HSEsol predicts that VTlF2 (11-20) [R-3m, rhombohedral] (6.5 Å slab) has a theoretical band gap of 0.00 eV. BEEF-vdW predicts that YLu3Ni16Cd4 [P-43m, cubic] has a theoretical band gap of 0.00 eV. HSE predicts that zirconium tungstate [C2/m, monoclinic] has a theoretical band gap of 4.44 eV. In the lab, ZrW2O8 (P213) shows an optical gap of 4.0 eV (at an unstated temperature). MS1 gives Ti5Ru [P4/mmm, tetragonal] a theoretical band gap of 0.00 eV. HSE predicts that Hf2Nb2C3 (001) [C2/m, monoclinic] (10.7 Å slab) has a theoretical band gap of 0.00 eV. optPBE-vdW predicts that the (100) surface of RaCrS2 [P4/nmm] (9.2 Å film) has a theoretical band gap of 0.00 eV. GGA-PBEsol predicts that Li4Cd2Si2SeS5Te2 [P1] has a theoretical band gap of 1.61 eV. HSE gives LuZn2 (110) [Imma, orthorhombic] (3.7 Å slab) a theoretical band gap of 0.00 eV.